{"compound": "Ru-Mo-Ni compound Ru3Mo3Ni2", "space_group": "P4mm", "method": "HSE06", "V/N [Å³/atom]": 13}
{"compound": "TaNb2Co2Al7", "space_group": "Cm", "method": "r2SCAN", "V/N [Å³/atom]": 15}
{"compound": "MgNi2O3", "space_group": "Immm", "method": "optPBE-vdW", "remark": "not the ground state", "DOS near E_F (about ±0.4 eV) [states/eV per atom]": 0.291, "DOS spin polarization near E_F [%]": 10.15, "largest atomic spin magnetic moment [Bohr magnetons]": 1.525}
{"compound": "Ni-Cd-Al compound Ni4Cd3Al", "space_group": "I4/mmm", "system": "lattice fixed to that of Pd4Cd3Al", "method": "r2SCAN", "remark": "doubtful", "bulk modulus [GPa]": 55}
{"compound": "Cu4InSn2Sb", "space_group": "Pmm2", "method": "PBEsol", "V/N [Å³/atom]": 18}
{"compound": "Hf-Zr-Ni-Co compound HfZrNiCo", "space_group": "F-43m", "system": "lattice fixed to that of HfZrRuCo", "method": "PBEsol", "total magnetic moment per atom [μ_B/atom]": 0.1}
{"compound": "Mn-Ni compound MnNi3", "space_group": "P63/mmc", "method": "AM05", "total magnetic moment per atom [μ_B/atom]": 1.1, "measured": "Ni0.75Mn0.25 (Pm-3m): saturation moment per atom 1.02 μB (atomically ordered)"}
{"compound": "Rb5AgO2Te", "space_group": "P4/mmm", "system": "on the lattice of Cs5AgO2Te", "method": "PBEsol", "computed E_g^dir [eV]": 1.111}
{"compound": "Re-Ir compound Re3Ir", "space_group": "Pm-3m", "system": "(001) plane strained biaxially by +1%", "method": "PBEsol", "V/N [Å³/atom]": 15}
{"compound": "α-germanium monosulfide", "system": "+5.4% [010]/[001] shear strain", "method": "r²SCAN+rVV10", "strong-absorption onset (α = 10 μm⁻¹) [eV]": 2.125, "reflectivity R(λ = 589 nm) [%]": 39.33, "real refractive index (589 nm)": 4.321, "real refractive index (193 nm)": 1.576, "optical constant k at λ = 193 nm": 2.751, "measured": "unstrained GeS (Pnma): refractive index 3.48 (at 589 nm)"}
{"compound": "aluminum monosulfide", "space_group": "P-3m1", "method": "PET-OMAD-S+D3(BJ) (machine-learned potential)", "bulk modulus [GPa]": 39}
{"compound": "Heusler Co2FeIn", "method": "LDA", "elastic stiffness coefficient c12 [GPa]": 178.8, "elastic stiffness coefficient c44 [GPa]": 100.6, "largest atomic spin magnetic moment [Bohr magnetons]": 2.761, "ν_VRH": 0.349, "longitudinal sound speed in the polycrystalline material [km s⁻¹]": 5.508, "S-wave velocity of the polycrystalline material [km s⁻¹]": 2.650}
{"compound": "LuCrO4", "space_group": "C2/c", "method": "PBEsol", "remark": "doubtful: it relaxed to a cell whose proportions differ from the given one's by over 8%", "V/N [Å³/atom]": 11, "measured": "LuCrO4 (I41/amd): volume 12.71 Å³/atom (diffraction)"}
{"compound": "ScTiNO2", "space_group": "Imma", "method": "r2SCAN", "strong-absorption onset (α = 10 μm⁻¹) [eV]": 2.081, "reflectivity R(λ = 589 nm) [%]": 31.04, "real refractive index (589 nm)": 3.439, "optical constant k at λ = 589 nm": 0.492, "real refractive index (193 nm)": 2.116, "optical constant k at λ = 193 nm": 1.645}
{"compound": "Y2SnC", "space_group": "P63/mmc", "method": "MS0", "DOS near E_F (about ±0.2 eV) [states/eV per atom]": 0.297}
{"compound": "Ti-Co-Cu-Ir compound TiCoCuIr", "space_group": "F-43m", "method": "PBEsol", "DOS near E_F (about ±0.2 eV) [states/eV per atom]": 1.427, "⟨v_F⟩ [10⁵ m/s]": 1.655, "DOS spin polarization near E_F [%]": -30.09, "largest atomic spin magnetic moment [Bohr magnetons]": 1.232}